Benchmark for Th7Ni3 (P63mc)

### Volume
| source | value | notes |
|---|---|---|
| PBE | 26.11 Å³/atom | calculated |
| r²SCAN | 25.9 Å³/atom | calculated |
| expt. | 26.23 Å³/atom | diffraction |

### Band gap
| source | value | notes |
|---|---|---|
| r²SCAN | 0.00 eV | calculated |
| PBE | 0.00 eV | calculated |
| expt. | 0 eV | a metal, no gap |